Calculated properties

Within PBEsol, EuVSe4 (#141) is found to have a V/N of 28.0 Å³ per atom.
As measured, SiC (24-layer polytype, R3m) has a volume of 10.37 Å³/atom (diffraction). B1 silicon carbide was studied in GFN1-xTB (tight binding), where its V/N equals 9.2 Å³ per atom.
Within GFN1-xTB (tight binding), In2GaAlN4 (I-4) is found to have a V/N of 14.7 Å³ per atom.
Li3SrInTe4 (#215) was studied in LDA, where its V/N equals 31.8 Å³ per atom.
In experiments on unstrained Sb2SeTe2 (R-3m), the volume is 30.32 Å³/atom (302 K, diffraction). Sb2SeTe2 (#160) (under uniaxial strain of +1% in the [1-100] direction) was studied in PET-MAD-S 1.6+D3(BJ) (machine-learned potential), where its V/N equals 30.8 Å³ per atom.
Within PBEsol, ZrTi2N3 (#164) is found to have a V/N of 10.1 Å³ per atom.
When SrCl2 (Fm-3m) is measured, the volume is 28.30 Å³/atom (diffraction). fluorite-type strontium chloride (#225) was studied in PET-OMat-S+D3(BJ) (machine-learned potential), where its V/N equals 28.1 Å³ per atom.
Within PBE, Ru8Fe4B (#227) is found to have a V/N of 12.8 Å³ per atom.
MgZn2Te3 (#156) was studied in MACE-MPA-0 (machine-learned potential), where its V/N equals 31.5 Å³ per atom.
Ag5InSn2 (#25) (P = 1 GPa) was studied in PET-OMAD-S (machine-learned potential), where its V/N equals 19.0 Å³ per atom.
Within PET-MAD-S 1.6 (machine-learned potential), Ba2SrTi3O9 (P4mm) (+0.5% biaxial strain in the (100) plane) is found to have a V/N of 12.7 Å³ per atom.
CeYLu2O6 (#155) was studied in MACE-MPA-0 (machine-learned potential), where its V/N equals 14.3 Å³ per atom.
Zn2PCl (#156) (under biaxial strain of +1.5% in the (0001) plane) was studied in PET-OMAD-S+D3(BJ) (machine-learned potential), where its V/N equals 21.3 Å³ per atom.
Sr2CuCoO6 (P4/mmm) was studied in PBEsol, where its V/N equals 11.0 Å³ per atom.
In the lab, Ba2PdO3 (Immm) shows a volume of 17.39 Å³/atom (diffraction). Within MACE-MPA-0 (machine-learned potential), Ba2PdO3 (#71) is found to have a V/N of 18.2 Å³ per atom.
Within LDA, AgCdN (#187) is found to have a V/N of 17.3 Å³ per atom.
Li8CoO6 (#185) (under uniaxial strain of +2% in the [0001] direction) was studied in CHGNet 0.3.0 (machine-learned potential), where its V/N equals 9.7 Å³ per atom.
Within PBE, Tm9V4P (P63/mmc) is found to have a V/N of 23.9 Å³ per atom.
Cu2GaAlO4 (P-6m2) was studied in MACE-MPA-0 (machine-learned potential), where its V/N equals 10.9 Å³ per atom.
La3Sc2N5 (#12) (P = 3 GPa) was studied in MACE-MPA-0+D3(BJ) (machine-learned potential), where its V/N equals 14.9 Å³ per atom.
AgCuGa2Se4 (I-4) (-1% biaxial strain in the (001) plane) was studied in SevenNet-l3i5 (machine-learned potential), where its V/N equals 24.0 Å³ per atom.
DyNi3Ga2 (#189) was studied in PBE, where its V/N equals 15.1 Å³ per atom.
Within PBEsol, ordered Ta0.25Nb0.75N (#187) (under uniaxial strain of -1.5% in the [0001] direction) is found to have a V/N of 10.5 Å³ per atom.
In experiments on unstrained SiO2 (Fd-3m), the volume is 15.04 Å³/atom (diffraction). Within Vashishta (force field), beta-cristobalite silicon dioxide (#227) (under uniaxial strain of -1.2% in the [001] direction) is found to have a V/N of 17.2 Å³ per atom.
Within rVV10, WRe3Se5Te3 (#156) is found to have a V/N of 23.3 Å³ per atom.
Mn2CoNi (#10) was studied in PBE (remark: not the ground state), where its V/N equals 11.4 Å³ per atom.
Sn4P3 (R-3m) (+1.5% uniaxial strain along [11-20]) was studied in rev-vdW-DF2, where its V/N equals 25.1 Å³ per atom.
Within PBE, LaBi2FeO6 (#146) is found to have a V/N of 15.7 Å³ per atom.
Within optB88-vdW, tin(IV) sulfide (#205) is found to have a V/N of 22.4 Å³ per atom.
InCrO3 (#161) (under biaxial strain of +2% in the (10-10) plane) was studied in PBE, where its V/N equals 11.5 Å³ per atom.
RuPtGa2 (#123) was studied in PET-OMat-S (machine-learned potential), where its V/N equals 14.5 Å³ per atom.
Within PBE, AuCu2 (I4/mmm) (-0.5% uniaxial strain along [110]) is found to have a V/N of 14.0 Å³ per atom.